Simulation summary

GaI2 (C2) was studied in LDA, where its calculated smallest direct gap equals 2.183 eV.
Nb2CuC (P63/mmc) was studied in PET-OMat-S (machine-learned potential), where its lowest optical phonon at the zone centre (negative if imaginary) equals 48.68 cm⁻¹.
Within PET-OMat-S+D3(BJ) (machine-learned potential), the MgHN (110) surface (Ama2) (d_slab = 5.3 Å) is found to have a surface energy of 1.3 J/m2.
Within HISS, a (010)-oriented film of La2OS2 (thickness ≈ 8 Å, indices referred to the ordered cell) is found to have an ionization energy of 5.6 eV.
Within HSE06, a (110)-oriented film of Sr2PdCuAs4 (≈8-Å-thick layer with the outermost Pd substituted by Ni, indices in the ordered crystal's lattice basis) is found to have a density of states within about 0.2 eV of the Fermi level of 0.317 states/eV per atom.
Within Stillinger-Weber (force field), ordered Cd0.5Zn0.5Te0.75S0.25 (Cm) is found to have a volume of 29 Å³/atom.
the ordered Cs0.5K0.5C (010) surface (Pnma) (d_slab = 11.7 Å) was studied in rev-vdW-DF2, where its calculated smallest direct gap equals 2.166 eV.
Within PBEsol, nitrogen at the arsenic position (site 6 of 6) in ordered In0.5Ga0.5P0.25As0.75 (Pm) (1 out of 12) is found to have a calculated gap between filled and empty levels of 0.000 eV.
Within vdW-DF, the neutral indium vacancy (next to 4 P) in In2Ga4P5Sb (Cm) (36-atom supercell, elemental reference states) (remark: doubtful: it includes the strain energy of another functional's geometry) is found to have a formation energy of 2.3 eV.
TaMo8 (I4/mmm) was studied in EAM (force field), where its elastic constant C44 equals 110.6 GPa, its highest zone-centre vibration of the computed cell equals 252.2 cm⁻¹, its Poisson's ratio (Hill average) equals 0.302, its longitudinal speed of sound in a polycrystal equals 6.091 km/s, its transverse speed of sound in a polycrystal equals 3.243 km/s and its elastic Debye temperature equals 429.6 K.
Within HSE06, a neutral P-on-Sb antisite (site 3 of 4) in InGa4PSb4 (R3m) (30-atom cell, from the pure elements) (remark: doubtful: it includes the strain energy of another functional's geometry) is found to have a formation energy of -0.2 eV.
Within DD-r2SCANH, Pb substituting for Ag in RbAgZnSe2 (C2/m) (1 in 6) (remark: doubtful) is found to have a calculated widest gap near the Fermi level of 1.669 eV.
Neutral antisite niobium on the copper sublattice in NbRh2Cu (P4/mmm) (32-atom simulation cell) was studied in PBEsol, where its density of states within about 0.4 eV of the Fermi level equals 0.462 states/eV per atom.
Within PBEsol, the neutral strontium vacancy (13-fold site) in Sr4ZnIn (P4/mmm) (24-atom simulation cell) is found to have a density of states within about 0.4 eV of the Fermi level of 0.894 states/eV per atom.
ordered Al0.75Ga0.25P0.25Sb0.75 (Pm) was studied in PBEsol, where its volume equals 27 Å³/atom.
the TiFe2In (110) surface (P4/mmm) (d_slab = 8.5 Å) was studied in PBEsol (remark: doubtful), where its surface energy equals 1.7 J/m2.
W substituting for Ta in Na2LiTaS4 (P-42m) (1 in 4) was studied in HSE06, where its calculated widest gap near the Fermi level equals 2.423 eV, its calculated gap between filled and empty levels equals 1.105 eV, its net spin moment of the cell equals 1 μB and its largest spin moment on one atom equals 0.663 μB.
Within PBEsol, Y3PSb2 (C2/m) is found to have a volume of 26 Å³/atom.
the HfNiGe (110) surface (F-43m) (d_slab = 6.1 Å) was studied in PBEsol, where its work function equals 4.2 eV.
Within r2SCAN, corundum-type V2O3 (R-3c) is found to have a volume of 10 Å³/atom. Experimentally, V2O3 (R-3c) has a volume of 9.91 Å³/atom (diffraction).
Within PBEsol, a neutral Hf-on-Fe antisite (site 2 of 3) in Hf6Fe5Ni (Immm) (24-atom cell) is found to have a density of states within about 0.4 eV of the Fermi level of 0.864 states/eV per atom.
Cd2Zn4S3Se3 (Cm) was studied in r2SCAN+rVV10, where its onset of strong absorption (10 per μm) equals 3.217 eV, its reflectance at 589 nm equals 21.87 %, its refractive index at 589 nm equals 2.748, its extinction coefficient at 589 nm equals 0.149, its refractive index at 193 nm equals 2.379 and its extinction coefficient at 193 nm equals 2.197.
Within HSE06, the LuTlS2 (11-20) surface (R-3m) (d_slab = 7.7 Å) is found to have an ionization energy of 5.3 eV.
Within HSE06, the Ta6Ru7 (10-11) surface (R-3m) (d_slab = 4.4 Å) (remark: doubtful: it includes the strain energy of another functional's geometry) is found to have a surface energy of 2.8 J/m2.